{"formula": "NaCl-type InTe", "experiment": "bulk modulus 69.7 GPa (6-coordinate)", "xc": "MACE-MPA-0 (machine-learned potential)", "incompressibility [GPa]": 36}
{"formula": "α-cristobalite SiO2", "sg": "#92", "xc": "rVV10", "total-energy difference E − E_P63/mmc [meV atom⁻¹]": -34.83}
{"formula": "AuNiCd2Pb2", "sg": "#22", "xc": "SevenNet-l3i5 (machine-learned potential)", "incompressibility [GPa]": 57}
{"formula": "CdZnS2", "sg": "P3m1", "case": "-2.4% uniaxial strain along [0001]", "xc": "PET-OMat-S (machine-learned potential)", "E_strain [meV atom⁻¹]": 3.744, "uniaxial stress σ (positive in tension) [GPa]": -2.117}
{"formula": "ZnTe", "experiment": "band gap 2.39 eV (2 K)", "xc": "HSE06", "calculated Eg [eV]": 2.30}
{"formula": "Ti3Cu", "sg": "#223", "xc": "PET-OMat-S (machine-learned potential)", "polycrystalline longitudinal sound velocity [km s⁻¹]": 5.964, "aggregate shear-wave velocity VS [km s⁻¹]": 3.334, "elastic Debye temperature θD [K]": 442.7}
{"formula": "Co3BN3", "sg": "#123", "xc": "r2SCAN", "remark": "not the ground state", "magnetic moment per atom [μ_B/atom]": 0.93}
{"formula": "Nb2O5", "sg": "P2/m", "case": "-1% uniaxial strain along [010]", "xc": "r2SCAN", "longest center-to-vertex distance in the O coordination polyhedron [angstrom]": 2.226, "average strain perpendicular to the loading direction [%]": 0.211}
{"formula": "Fe2CoPd2Ni3", "sg": "#12", "case": "biaxial ε∥ = +1.6%, (010) plane", "xc": "SevenNet-0 (machine-learned potential)", "E_strain [meV atom⁻¹]": 6.109, "average in-plane normal stress (+ tensile, − compressive) [GPa]": 4.941}
{"formula": "MnCo6Pt", "sg": "#123", "case": "biaxial ε∥ = -0.75%, (100) plane", "xc": "MACE-MPA-0 (machine-learned potential)", "cell volume per atom [Å3/atom]": 11.7}
{"formula": "HfPtS4", "sg": "P-4m2", "xc": "TPSS", "density of states within about 0.2 eV of the Fermi energy [states/eV per atom]": 0.490}
{"formula": "HfZrSi2", "sg": "Pmc21", "case": "+2.4% shear strain between [001] and [010]", "xc": "PET-OMAD-S (machine-learned potential)", "E_strain [meV atom⁻¹]": 2.947, "shear stress σs [GPa]": 2.253}
{"formula": "NiSi", "sg": "#198", "case": "at the lattice parameters of IrSi", "xc": "LDA", "density of states within about 0.2 eV of the Fermi energy [states/eV per atom]": 0.420}
{"formula": "In4PAs2Sb", "sg": "Amm2", "case": "+4.5% shear strain between [001] and [100]", "xc": "SevenNet-0 (machine-learned potential)", "E_strain [meV atom⁻¹]": 3.230, "shear stress σs [GPa]": 0.759}
{"formula": "cubic K2SnCl6", "sg": "#225", "experiment": "density 2.71 g/cm³ (cubic), a = 9.98 Å (K2PtCl6 type)", "xc": "PBEsol", "density [g/cm³]": 2.765, "average nearest-neighbor distance [angstrom]": 2.679, "lattice parameter along the a axis [angstrom]": 9.946, "Sn-site bond length averaged over the 6 nearest neighbours [angstrom]": 2.440}
{"formula": "GaAs", "experiment": "bulk modulus 75.5 GPa (zincblende, 300 K)", "xc": "PBEsol", "incompressibility [GPa]": 66}